DFT results

According to DFT-r2SCAN, the (110) surface of IrCo2Ga (F-43m) (6.2 Å film) has a surface energy of 1.78 J/m2. According to PET-OMat-S (machine-learned potential), a gold dopant on a rhodium site in Bi$_2$RhY (C2/m) (sublattice concentration 1/8) has a substitution energy of 0.38 eV. At the PET-OMat-S (machine-learned potential) level, B$_2$Si$_2$Ge$_2$AsP (P-4) shows a shear modulus (Hill average) of 76.55 GPa, a Young's modulus (Hill average) of 183.8 GPa, an elastic constant C11 of 182.5 GPa, an elastic constant C12 of 62.99 GPa, an elastic constant C13 of 62.79 GPa and an elastic constant C33 of 177.6 GPa. At the DFT-r2SCAN level, an arsenic dopant on a sulfur site in HfS$_2$ (I4$_1$/amd) (sublattice concentration 1/16) (remark: doubtful: it includes the strain energy of another functional's geometry) shows a substitution energy of 3.08 eV. At the r²SCAN+SOC level, a nitrogen dopant on an oxygen site in MoLaRa$_2$O$_6$ (I4/mmm) (sublattice concentration 1/18) shows a density of states within about 0.4 eV of the Fermi level of 0.330 states/eV per atom. At the DFT-HSE06 level, a neutral vacancy on the lithium sublattice (site 1 of 4) in CuLi$_4$Cl$_5$ (R3m) (40-atom simulation cell, with respect to the elemental phases) (remark: doubtful: it includes the strain energy of another functional's geometry) shows a defect formation energy of 4.65 eV. At the PET-OMat-S (machine-learned potential) level, PbLi$_2$GeS$_2$Se$_2$ (P2) shows an energy of formation of -0.78 eV/atom. At the r²SCAN+rVV10 level, a silicon dopant on a carbon site (next to 1 Al and 3 W) in AlWC$_2$ (P3m1) (sublattice concentration 1/18) shows a density of states within about 0.4 eV of the Fermi level of 0.295 states/eV per atom. At the vdW-DF2 level, CoNdSb$_2$ (P4/nmm) shows a density of states within about 0.2 eV of the Fermi level of 1.769 states/eV per atom and a largest spin moment on one atom of 3.113 μB. According to DFT-HSE06, Te substituting for Ga in chalcopyrite CuGaSe2 (I-42d) (1 in 8) (remark: doubtful: it includes the strain energy of another functional's geometry) has a substitution energy of 3.75 eV. According to DFT-PBEsol, a lead dopant on a titanium site in Ti$_4$O$_5$ (I4/m) (sublattice concentration 1/16) has a density of states within about 0.4 eV of the Fermi level of 0.468 states/eV per atom. At the r²SCAN-L level, Cu$_8$Ti (I4/mmm) shows a density of states within about 0.4 eV of the Fermi level of 0.651 states/eV per atom. According to DFT-PBEsol, TaNi6Zn (P-6m2) has a density of states within about 0.4 eV of the Fermi level of 0.850 states/eV per atom. According to DFT-HSE06, a neutral vacancy on the rhodium sublattice in CuRh$_2$Zr (P4/mmm) (32-atom simulation cell, with respect to the elemental phases) (remark: doubtful: it includes the strain energy of another functional's geometry) has a defect formation energy of 2.01 eV. According to TASK, a platinum dopant on a palladium site in Pd$_2$YSi$_2$ (I4/mmm) (25% Pt-doped) has a density of states within about 0.4 eV of the Fermi level of 0.430 states/eV per atom. According to DFT-PBEsol, a neutral Zr vacancy (8-fold site) in Zr5Sb3 (P63/mcm) (32-atom cell, Zr-rich) has a defect formation energy of 1.25 eV. At the r²SCAN-L level, a neutral vacancy on the carbon sublattice (next to 1 Hf and 5 Ta) in Ta$_3$HfC$_4$ (Cmmm) (32-atom simulation cell, with respect to the elemental phases) (remark: doubtful: it includes the strain energy of another functional's geometry) shows a defect formation energy of 0.87 eV. According to DFT-HSE06, the (100) surface of ZrSnO4 (I-4m2) (7.9 Å film) has an ionization energy of 7.95 eV. According to DFT-r2SCAN, Ru$_7$NiSi$_{12}$ (C222) has a density of 6.728 g/cm³, a mean distance to the nearest neighbour of 2.313 Å, a lattice constant a of 7.848 Å, a lattice constant b of 7.889 Å, a lattice constant c of 8.795 Å and a mean distance from Ru to its 6 nearest neighbours of 2.448 Å. At the r²SCAN+D3(BJ)-ATM level, the (100) facet of PdRa$_2$O$_3$ (Immm) (7.9-Å-thick slab) shows a work function of 1.79 eV. According to DFT-PBEsol, the (11-20) surface of Ru2Ni3Cu2 (R-3m) (5.2 Å film) has a surface energy of 2.56 J/m2. At the MACE-MPA-0 (machine-learned potential) level, Sr2IrRhO8 (C2) shows a bulk modulus of 60 GPa. At the r²SCAN+SOC level, a zirconium dopant on a niobium site in FeNb$_4$P (P4/mcc) (sublattice concentration 1/16) (remark: doubtful: it includes the strain energy of another functional's geometry) shows a substitution energy of -0.05 eV. According to DFT-r2SCAN, Ni$_5$Rh$_6$ (P-1) (remark: doubtful) has a net moment of 0.77 μB/atom. According to AM05, CrCuAl (P4/nmm) has a density of states within about 0.4 eV of the Fermi level of 0.483 states/eV per atom. At the vdW-DF2 level, the (100) facet of Cu$_4$MnS$_5$ (I-4) (12.1-Å-thick slab) shows a density of states within about 0.2 eV of the Fermi level of 0.435 states/eV per atom, a spin polarisation near the Fermi level of 41.78 % and a largest spin moment on one atom of 2.034 μB. When NbLiO2 (P63/mmc) is measured, the volume is 9.66 Å³/atom (diffraction). According to DFT-HSE06, NbLiO$_2$ (R3m) has a volume of 9.5 Å³/atom. According to DFT-PBEsol, GaIr$_6$Mo (P4/mmm) has a computed band gap of 0.00 eV. At the MS0 level, Pt$_3$TiTe$_8$ (P-3m1) shows a density of states within about 0.4 eV of the Fermi level of 0.494 states/eV per atom. At the r²SCAN+SOC level, a neutral Rh vacancy (next to 12 Rh) in Rh3Cu (P-6m2) (36-atom cell, Cu-rich) (remark: doubtful: it includes the strain energy of another functional's geometry) shows a defect formation energy of 1.53 eV. According to DD-r²SCANH, W$_2$S$_3$Te (P2/m) has a computed band gap of 1.10 eV. At the TM level, TiRuO4 (P21/c) shows a density of states within about 0.4 eV of the Fermi level of 0.552 states/eV per atom.